Calculated properties

InLiSe (C2/m), P = 4 GPa by PET-OMAD-S (machine-learned potential) => volume 23.0 Å³/atom
Ag2TaNbO6 (R-3) by DFT-LDA => electron effective mass 0.44 m_e
cubic Laves phase LuAl2 (Fd-3m), -0.75% equibiaxial strain in (001) by PET-MAD-S 1.6 (machine-learned potential) => volume 18.9 Å³/atom
4H-SiC (P6_3mc), P63mc before relaxation by revTPSS (remark: doubtful: it includes the strain energy of another functional's geometry) => energy relative to the P3m1 structure -0.51 meV/atom
rock-salt NaH, -1% equibiaxial strain in (001) by GGA-PBEsol (remark: without LO-TO splitting) => highest zone-center phonon 554 cm-1 [experimental value: unstrained NaH (Fm-3m): highest zone-centre phonon = 500.3 cm⁻¹ (powder, zone-centre TO phonon)]
Li2SrGeS4 (I-42m), under biaxial strain of +1.6% in the (001) plane, other dimensions fixed by PBE0@PBE => calculated smallest direct gap 3.876 eV [experimental value: unstrained Li2SrGeS4 (I-42m): band gap = 3.75 eV (powder, optical absorption edge)]
TiWO5 (Pm) by PET-MAD-S 1.6 (machine-learned potential) => lowest optical phonon at the zone centre (negative if imaginary) -287.4 cm⁻¹
CaPbNb2O6 (P4/mmm) by GGA-PBEsol => volume 12.9 Å³/atom
Li2CoMn3O8 (R3m), +0.5% equibiaxial strain in (0001) by GGA-PBEsol => magnetic moment 0.43 μB/atom
Ba2TiTaO6 (P4/mmm), under biaxial strain of -2.25% in the (001) plane, other dimensions fixed by MACE-MPA-0 (machine-learned potential) => energy relative to the unstrained cell 18.36 meV/atom, mean in-plane stress, positive in tension -10.11 GPa
TiMn2 Laves phase, -2% equibiaxial strain in (0001) by DFT-LDA => volume 11.6 Å³/atom [experimental value: unstrained TiMn2 (P63/mmc): volume = 13.27 Å³/atom (diffraction)]
Fe2CoPt5 (P4/mmm) by PET-OMat-S (machine-learned potential) => elastic constant C44 115.0 GPa